Computed values

compound & space group & theory & remark & result & experiment \\
\hline
monoclinic SrScCoRuAg & Pm & r2SCAN & the magnetic order is undecided & largest atomic magnetic moment 2.12 Bohr magnetons; saturation magnetization 0.21 T; abs(P(EF)) 19 %; magnetic energy difference ΔE = E_other − EFM (lowest-energy other order) 0.0 meV per magnetic atom & - \\
hexagonal Ti-Nb-Mn-Al compound TiNbMn3Al & P6_3mc & r2SCAN & - & largest atomic magnetic moment 2.76 Bohr magnetons; saturation magnetization 0.00 T; abs(P(EF)) 0.00 % & - \\
monoclinic SrSc2O2 (strontium scandium oxide) & C2/m & r2SCAN & - & largest atomic magnetic moment 0.24 Bohr magnetons; saturation magnetization 0.00 T; abs(P(EF)) 0.00 %; magnetic energy difference ΔE = E_other − EFM (lowest-energy other order) -11 meV per magnetic atom & - \\
tetragonal FeZrF7 (iron zirconium fluoride) & P4/mbm & r²SCAN+U+rVV10 & - & largest atomic magnetic moment 4.04 Bohr magnetons; saturation magnetization 0.00 T; magnetic energy difference ΔE = E_other − EFM (lowest-energy other order) -74 meV per magnetic atom & - \\
hexagonal Re3Fe2B (rhenium iron boride) & P6_3/mmc & r2SCAN & - & largest atomic magnetic moment 2.70 Bohr magnetons; saturation magnetization 0.00 T; abs(P(EF)) 0.00 %; magnetic energy difference ΔE = E_other − EFM (lowest-energy other order) -119.9 meV per magnetic atom & - \\
tetragonal Ba3B2 (barium boride) & I4/mmm & r2SCAN & the magnetic order is undecided & largest atomic magnetic moment 0.07 Bohr magnetons; saturation magnetization 0.01 T; abs(P(EF)) 51 % & - \\
Ti5As2 & C2/m & r²SCAN+rVV10 & the magnetic order is undecided & largest atomic magnetic moment 0.82 Bohr magnetons; saturation magnetization 0.00 T; abs(P(EF)) 0.00 %; magnetic energy difference ΔE = E_other − EFM (lowest-energy other order) -1 meV per magnetic atom & - \\
tetragonal CoSe & - & r²SCAN+rVV10 & - & largest atomic magnetic moment 1.69 Bohr magnetons; saturation magnetization 0.00 T; abs(P(EF)) 0.00 %; magnetic energy difference ΔE = E_other − EFM (lowest-energy other order) -60.6 meV per magnetic atom & - \\
trigonal Lu3Cu2FeO7 (lutetium copper iron oxide) & P3m1 & r²SCAN+U & - & largest atomic magnetic moment 3.87 Bohr magnetons; saturation magnetization 0.00 T; magnetic energy difference ΔE = E_other − EFM (lowest-energy other order) -172 meV per magnetic atom & - \\
monoclinic Y4ZrSi (yttrium zirconium silicide) & Cm & r2SCAN & - & largest atomic magnetic moment 0.60 Bohr magnetons; saturation magnetization 0.03 T; abs(P(EF)) 6 %; magnetic energy difference ΔE = E_other − EFM (lowest-energy other order) -18 meV per magnetic atom & - \\
triclinic Y5Si2 (yttrium silicide) & P1 & r2SCAN & the magnetic order is undecided & largest atomic magnetic moment 0.39 Bohr magnetons; saturation magnetization 0.03 T; abs(P(EF)) 9 % & - \\
GeWTe3 & C2/m & r²SCAN+rVV10 & - & largest atomic magnetic moment 1.00 Bohr magnetons; saturation magnetization 0.00 T; magnetic energy difference ΔE = E_other − EFM (lowest-energy other order) -42 meV per magnetic atom & - \\
monoclinic Ru2WO7 (ruthenium tungsten oxide) & P2_1 & r²SCAN+rVV10 & - & largest atomic magnetic moment 0.97 Bohr magnetons; saturation magnetization 0.00 T; abs(P(EF)) 0.00 % & - \\
CoH & P63/mmc & r2SCAN & - & largest atomic magnetic moment 1.53 Bohr magnetons; saturation magnetization 1.41 T; abs(P(EF)) 76 %; magnetic energy difference ΔE = E_other − EFM (lowest-energy other order) 35 meV per magnetic atom & CoH (Fm-3m): ordered moment = 1.3 μB (powder, for Co) \\
rhombohedral Cu3Co6Se8 (copper cobalt selenide) & R-3m & r2SCAN & - & largest atomic magnetic moment 2.05 Bohr magnetons; saturation magnetization 0.00 T; abs(P(EF)) 0.00 %; magnetic energy difference ΔE = E_other − EFM (lowest-energy other order) -154.6 meV per magnetic atom & - \\
triclinic Sc2TaS5 (scandium tantalum sulfide) & P-1 & r²SCAN+rVV10 & - & largest atomic magnetic moment 0.28 Bohr magnetons; saturation magnetization 0.00 T; abs(P(EF)) 0.00 %; magnetic energy difference ΔE = E_other − EFM (lowest-energy other order) -7 meV per magnetic atom & - \\
SnRuTeO7 & C2 & r²SCAN+rVV10 & - & largest atomic magnetic moment 1.00 Bohr magnetons; saturation magnetization 0.00 T & - \\
CuVF4 & Immm & r²SCAN+U & the magnetic order is undecided & largest atomic magnetic moment 1.89 Bohr magnetons; saturation magnetization 0.50 T; abs(P(EF)) 29 %; magnetic energy difference ΔE = E_other − EFM (lowest-energy other order) 1 meV per magnetic atom & - \\
tetragonal V-Fe-Zn compound V3Fe5Zn2 & P4/mmm & r2SCAN & the magnetic order is undecided & largest atomic magnetic moment 2.76 Bohr magnetons; saturation magnetization 0.82 T; abs(P(EF)) 6 % & - \\
BaLa3O3 & P4/nmm & r2SCAN & the magnetic order is undecided & largest atomic magnetic moment 0.18 Bohr magnetons; saturation magnetization 0.01 T; abs(P(EF)) 4 % & - \\
WMoN4 & P21 & r2SCAN & - & largest atomic magnetic moment 0.40 Bohr magnetons; saturation magnetization 0.00 T; abs(P(EF)) 0.00 %; magnetic energy difference ΔE = E_other − EFM (lowest-energy other order) -11 meV per magnetic atom & - \\
trigonal ScZr8Co9Ni3Sn9 & P31m & PBEsol & the magnetic order is undecided & largest atomic magnetic moment 0.47 Bohr magnetons; saturation magnetization 0.05 T; abs(P(EF)) 100 %; magnetic energy difference ΔE = E_other − EFM (lowest-energy other order) 2 meV per magnetic atom & - \\
monoclinic Na3SrCrW2ReO12 & P2/c & r²SCAN+U & - & largest atomic magnetic moment 2.35 Bohr magnetons; saturation magnetization 0.00 T; magnetic energy difference ΔE = E_other − EFM (lowest-energy other order) -108 meV per magnetic atom & - \\
Pt3AgO & Pmmm & r2SCAN & the magnetic order is undecided & largest atomic magnetic moment 0.22 Bohr magnetons; saturation magnetization 0.05 T; abs(P(EF)) 7 % & - \\
orthorhombic MnPoO3 & Pbca & r²SCAN+U & - & largest atomic magnetic moment 4.21 Bohr magnetons; saturation magnetization 0.00 T; magnetic energy difference ΔE = E_other − EFM (lowest-energy other order) -16 meV per magnetic atom & - \\
orthorhombic MoF4 (molybdenum fluoride) & Fdd2 & r²SCAN+U+rVV10 & - & largest atomic magnetic moment 0.99 Bohr magnetons; saturation magnetization 0.00 T; magnetic energy difference ΔE = E_other − EFM (lowest-energy other order) -18 meV per magnetic atom & - \\
monoclinic Sc2Fe3Si3 (scandium iron silicide) & C2/m & r2SCAN & - & largest atomic magnetic moment 2.48 Bohr magnetons; saturation magnetization 0.00 T; abs(P(EF)) 0.00 %; magnetic energy difference ΔE = E_other − EFM (lowest-energy other order) -30 meV per magnetic atom & - \\
VTe3 & Cmcm & r²SCAN+rVV10 & - & largest atomic magnetic moment 1.06 Bohr magnetons; saturation magnetization 0.00 T; abs(P(EF)) 0.00 %; magnetic energy difference ΔE = E_other − EFM (lowest-energy other order) -19 meV per magnetic atom & - \\
orthorhombic VSeF2 & Pmmn & r²SCAN+U+rVV10 & - & largest atomic magnetic moment 1.52 Bohr magnetons; saturation magnetization 0.00 T; magnetic energy difference ΔE = E_other − EFM (lowest-energy other order) -6 meV per magnetic atom & - \\
monoclinic (O2)2Al4(F2)F14 & Pm & r²SCAN+rVV10 & the magnetic order is undecided & largest atomic magnetic moment 0.32 Bohr magnetons; saturation magnetization 0.08 T; magnetic energy difference ΔE = E_other − EFM (lowest-energy other order) 0.0 meV per magnetic atom & - \\
trigonal Mg4Ru2O9 (magnesium ruthenium oxide) & P-3c1 & r2SCAN & - & largest atomic magnetic moment 1.48 Bohr magnetons; saturation magnetization 0.00 T; magnetic energy difference ΔE = E_other − EFM (lowest-energy other order) -38 meV per magnetic atom & - \\
rhombohedral Cu2Ga2TaSe5 (copper gallium tantalum selenide) & R-3m & r²SCAN+rVV10 & - & largest atomic magnetic moment 0.33 Bohr magnetons; saturation magnetization 0.00 T; abs(P(EF)) 0.00 %; magnetic energy difference ΔE = E_other − EFM (lowest-energy other order) -5 meV per magnetic atom & - \\